DFT results

Li3H2F (Immm, orthorhombic); HSE06; bulk modulus B 47 GPa
Nb2Si3C5 (P3m1, trigonal); MACE-MPA-0 (machine-learned potential); bulk modulus B 159 GPa
ScVO4 (P2/c); r2SCAN; bulk modulus B 164 GPa; vs experiment: ScVO4 (zircon, I41/amd): bulk modulus 178 GPa (300 K, high-pressure powder XRD)
BaSrCa2Bi2O (I4mm); PBEsol; bulk modulus B 41 GPa
PtLaAsF (P4/nmm, tetragonal); PBEsol; bulk modulus B 117 GPa
Cu3V (Pm-3m, cubic); MACE-MPA-0 (machine-learned potential); bulk modulus B 124 GPa
Zr2Ge (I4/mcm, tetragonal); HISS; bulk modulus B 136 GPa
Al2RhFe (P4/mmm, tetragonal); PBEsol; bulk modulus B 203 GPa
TiBaP2 (R-3m, rhombohedral); HSE06; bulk modulus B 76 GPa
Al4InP2N3 (R3m, rhombohedral); PBEsol; bulk modulus B 120 GPa
TiCuIn (P63/mmc); r2SCAN; bulk modulus B 118 GPa
CaHe2SnF6 (Fm-3m, cubic); PBEsol; bulk modulus B 59 GPa
In2CdSiN4 (I-42m, tetragonal); PET-OMat-S (machine-learned potential); bulk modulus B 138 GPa
Sn3Rh3Zr3Li2Na (Imm2, orthorhombic); PBEsol; bulk modulus B 131 GPa